{"formula": "N₂Ti₄Zn", "sg": "P6₃/mmc", "case": "(101̄1) facet", "xc": "DFT-r2SCAN", "vacuum work function [eV]": 3.79}
{"formula": "GaPd₄Si", "sg": "Pmc2₁", "xc": "DFT-r2SCAN", "shear modulus μ [GPa]": 47, "E-modulus [GPa]": 128}
{"formula": "BeCdGe2P4", "sg": "I-4", "case": "(100) surface", "xc": "DFT-r2SCAN", "γ_surf [J/m²]": 0.74}
{"formula": "HfN₅Ti₅", "sg": "C2/m", "xc": "DFT-r2SCAN", "density [g/cc]": 6.84, "energy above the convex hull of competing phases [meV/atom]": 37, "energy of cohesion [eV atom⁻¹]": 6.70, "DOS(EF) [per eV per atom]": 0.50}
{"formula": "B₄O₇Sr", "sg": "Pmn2₁", "xc": "DFT-HSE06", "volume [Å3/atom]": 8.4, "experimental value": "volume 8.42 Å³/atom (diffraction)"}
{"formula": "Ge₅O₂₄SZn₁₂", "sg": "P1", "xc": "r2SCANh", "total magnetic moment per atom [μB/atom]": 0.00}
{"formula": "BaGe₄O₉", "sg": "P321", "xc": "r2SCAN+rVV10", "density [g/cc]": 5.16, "energy above the convex hull of competing phases [meV/atom]": -15, "energy of cohesion [eV atom⁻¹]": 5.30, "experimental value": "BaGe4O9 (hexagonal): density 5.09 g/cm³"}
{"formula": "AlCsTe₃", "sg": "P2₁/c", "xc": "DFT-r2SCAN", "volume [Å3/atom]": 41.6}
{"formula": "pyroxene CaCoGe₂O₆", "xc": "DFT-r2SCAN", "largest atomic magnetic moment [Bohr magnetons]": 2.57, "magnetisation μ0M [T]": 0.00, "E(lowest non-FM order) − E(FM) [meV per magnetic atom]": -5, "experimental value": "ordered moment 3.28 μB (for Co, 1.4 K, neutron powder diffraction)"}
{"formula": "ClI", "sg": "P2₁/c", "xc": "r2SCAN+rVV10", "density [g/cc]": 4.02, "energy above the convex hull of competing phases [meV/atom]": -5, "energy of cohesion [eV atom⁻¹]": 1.61, "experimental value": "density 3.85 g/cm³ (α, 273 K)"}
{"formula": "Nb5Al2C3", "sg": "R-3m", "xc": "DFT-r2SCAN", "density [g/cc]": 6.63, "energy above the convex hull of competing phases [meV/atom]": -1, "energy of cohesion [eV atom⁻¹]": 6.84, "DOS(EF) [per eV per atom]": 0.29}
{"formula": "γ-AlTi", "sg": "P4/mmm", "xc": "revTPSS", "theoretical Eg [eV]": 0.00, "experimental value": "AlTi (phase not stated): band gap 0 eV (metallic, no gap)"}
{"formula": "BS₂Tl", "sg": "R3̄m", "xc": "r2SCAN+rVV10", "volume [Å3/atom]": 20.5, "experimental value": "volume 20.49 Å³/atom (diffraction)"}
{"formula": "Bi₅In₅Sn₂", "sg": "C2/m", "case": "(112̄) facet", "xc": "r2SCAN+rVV10", "γ_surf [J/m²]": 0.48}
{"formula": "calcite-type InBO3", "sg": "R-3c", "xc": "DFT-r2SCAN", "theoretical Eg [eV]": 3.58, "experimental value": "band gap 5.4 eV (powder)"}
{"formula": "RbSmSe2", "sg": "R-3m", "xc": "DFT-HSE06", "remark": "4f levels left out", "theoretical Eg [eV]": 2.65}
{"formula": "fcc Co", "xc": "DFT-r2SCAN", "average surface energy γ_avg of the Wulff particle [J/m²]": 2.489, "dominant facet family's share of the equilibrium crystal shape (ECS) area [%]": 49, "equilibrium crystal shape (ECS) flatness": 1, "elongation of the Wulff polyhedron": 1, "sphericity of the Wulff shape": 0.94, "formation energy of a 5 nm nanoparticle [eV atom⁻¹]": 0.214, "experimental value": "mean surface energy 2.282 J/m² (high temperature, near melting point)"}
{"formula": "B₄HfNb", "sg": "Immm", "case": "(102) facet", "xc": "r2SCAN+rVV10", "γ_surf [J/m²]": 2.84}
{"formula": "LiZrGa2", "sg": "P4/mmm", "xc": "DFT-r2SCAN", "density [g/cc]": 5.91, "energy above the convex hull of competing phases [meV/atom]": 31, "energy of cohesion [eV atom⁻¹]": 3.76, "DOS(EF) [per eV per atom]": 0.25}
{"formula": "rock-salt BaO", "sg": "Fm-3m", "xc": "G0W0 with spin-orbit coupling", "theoretical Eg [eV]": 3.81, "experimental value": "band gap 4.0 eV (rocksalt)"}
{"formula": "α-Al₂BaGe₂", "case": "(001) facet", "xc": "DFT-r2SCAN", "remark": "on (001), N next to Al and Ba, H to Ge", "adsorption energy ΔE_ads of NH₃ dissociated into neighboring fragments, calculated with r2SCAN [eV]": -1.15}
{"formula": "Er₈Eu₇GdTe₁₆", "sg": "R3̄m", "xc": "r2SCAN+rVV10", "density [g/cc]": 7.89, "energy above the convex hull of competing phases [meV/atom]": 5, "DOS(EF) [per eV per atom]": 0.43}
{"formula": "AgMg2InS4", "sg": "I-42m", "xc": "r2SCAN+rVV10", "volume [Å3/atom]": 23.3}
{"formula": "MgFe47Ge16", "sg": "I4/mmm", "xc": "DFT-r2SCAN", "magnetic moment enhancement for a volume increase of 1% [%]": 0.60}
{"formula": "HfGeO4", "sg": "I41/amd", "xc": "DD-r2SCANH with spin-orbit coupling", "theoretical Eg [eV]": 7.45}
{"formula": "M'-type O₄TaTm", "xc": "DFT-r2SCAN", "remark": "4f moments left out", "total magnetic moment per atom [μB/atom]": 0.00}
{"formula": "CuRuSc₂", "sg": "P4/mmm", "xc": "r2SCAN+rVV10", "shear modulus μ [GPa]": 53, "E-modulus [GPa]": 138}
{"formula": "YCuGe", "sg": "P63/mmc", "xc": "DFT-r2SCAN", "E_f [eV atom⁻¹]": -0.77}
{"formula": "BiO₉Ta₃", "sg": "P2₁/m", "xc": "DFT-r2SCAN", "theoretical direct band gap [eV]": 3.42}
{"formula": "Cd₂GeO₄", "sg": "Pnma", "xc": "a search for surface states (r2SCAN)", "theoretical energy depth to which empty surface states extend into the bandgap [eV]": 0.01, "theoretical extension of filled surface states into the gap from the valence band edge [eV]": 0.05, "theoretical total extent of surface states into the band gap [eV]": 0.06}
{"formula": "BaCuSn₂", "sg": "Cmcm", "xc": "DFT-r2SCAN", "volume [Å3/atom]": 27.4}
{"formula": "BCr", "sg": "Cmcm", "xc": "DFT-r2SCAN", "density [g/cc]": 6.31, "energy above the convex hull of competing phases [meV/atom]": 7, "energy of cohesion [eV atom⁻¹]": 5.26, "DOS(EF) [per eV per atom]": 0.53, "experimental value": "density 6.05 g/cm³ (orthorhombic (ξ), pycnometry)"}